At the B1WC level, hexagonal VLiTe2 in P63/mmc, no. 194 (ε_biax = +1% in the (0001) plane) shows a calculated band gap of 0.87 eV.

According to DD-r2SCANH, orthorhombic Mg2Ca2SeS3 in Amm2, no. 38 has a calculated band gap of 4.49 eV.

According to rVV10, rhombohedral AuYSTe in R-3m, no. 166 (in the LaAuSTe lattice) has a calculated band gap of 0.00 eV.

According to M06-SX, O1-NiO2 in P-3m1 (-0.8% uniaxial strain along [1-100]) has a calculated band gap of 3.14 eV.

According to HSE06 hybrid DFT, rhombohedral Ga2Zn3Se6 in R3, no. 146 (+2% axial strain along [0001] at fixed cross-section) has a calculated band gap of 2.22 eV.

According to r2SCAN+rVV10, tetragonal TiCu2Ag2Te4 in I-42m, no. 121 (ε_biax = -1.5% in the (001) plane) has a calculated band gap of 1.14 eV.

At the HSE06 hybrid DFT level, trigonal SnRu3Ti2 in P-3m1, no. 164 shows a calculated band gap of 1.12 eV.

According to r2SCAN meta-GGA, tetragonal In6Ir in P4/mmm, no. 123 (ε_biax = +3% in the (110) plane) has a calculated band gap of 0.00 eV.

At the DFT (PBEsol) level, tetragonal Sn3ZrO8 in I-42m, no. 121 shows a calculated band gap of 1.85 eV.

At the HSE06+D3 level, cubic Ar in Pm-3n, no. 223 (under 6 GPa pressure) shows a calculated band gap of 10.51 eV. In experiments on Ar (Fm-3m) at ambient pressure, the band gap is 14.2 eV (exciton series limit in absorption and reflection).

According to HSE06 hybrid DFT, tetragonal Pt5YAs in P4/mmm, no. 123 has a calculated band gap of 0.00 eV.

At the LAK level, K2Mg2AsP in P21/m (2 + 2 superlattice) shows a calculated band gap of 2.26 eV.

According to HSE06 hybrid DFT, trigonal Nb2SrBa3O9 in P-3m1, no. 164 has a calculated band gap of 4.45 eV.

According to HSE06 hybrid DFT, tetragonal SiS2 in I-42d (-0.8% biaxial strain in the (001) plane) has a calculated band gap of 4.15 eV.

According to DFT (PBEsol), orthorhombic Ga6PNSb4 in C222, no. 21 has a calculated band gap of 0.00 eV.

At the PBE0 level, monoclinic InHOSe in P21/m, no. 11 shows a calculated band gap of 2.44 eV.

According to HSE06 hybrid DFT, rhombohedral TlSbF6 in R-3m, no. 166 has a calculated band gap of 5.63 eV.

At the RS-DDH level, AgScSiSe4 in I-4 shows a calculated band gap of 2.51 eV.

At the HSE06 hybrid DFT level, orthorhombic Ga6Ir2CeLa in Amm2, no. 38 (ε_biax = -1% in the (001) plane) shows a calculated band gap of 0.00 eV.

At the r2SCAN+D3(BJ)-ATM level, rhombohedral AlSc2Ga2N5 in R3m, no. 160 (under 12 GPa pressure) shows a calculated band gap of 1.12 eV.

According to HSE06 hybrid DFT, AuLaO2 in R-3m has a calculated band gap of 3.76 eV.

At the r2SCAN+D4 level, monoclinic ClF in P21/c, no. 14 (under 1.5 GPa pressure) shows a calculated band gap of 2.70 eV.

At the GW (G0W0@r2SCAN) level, monoclinic Ba6S5Te in C2/m, no. 12 shows a calculated band gap of 3.33 eV.

According to DFT (PBEsol), NbAsP in P4/nmm (on the lattice of HfAsP) has a calculated band gap of 0.00 eV.

At the HISS level, tetragonal Ti3NbC2N2 in I4/mmm, no. 139 shows a calculated band gap of 0.00 eV.

According to r2SCAN meta-GGA, PtNO2F6 in Cmmm (at 3 GPa) has a calculated band gap of 0.00 eV.

At the SCAN level, tetragonal Al2ZnPdSr in I4mm, no. 107 shows a calculated band gap of 0.00 eV.

At the HSE06 hybrid DFT level, orthorhombic HgCd2Te3 in Imm2, no. 44 shows a calculated band gap of 0.94 eV.

According to r2SCAN+SOC, Mo2O3 in R-3c has a calculated band gap of 0.00 eV.

At the HSE06 hybrid DFT level, monoclinic InZnF5 in C2/c, no. 15 shows a calculated band gap of 5.60 eV.

At the r2SCAN meta-GGA level, trigonal RhAgRb2H6 in P-3m1, no. 164 (ε_biax = -1.5% in the (0001) plane) shows a calculated band gap of 2.67 eV.

According to HSE06 hybrid DFT, alpha-PdTi ((100) in-plane biaxial strain of +2.4%, no out-of-plane cell relaxation) has a calculated band gap of 0.00 eV.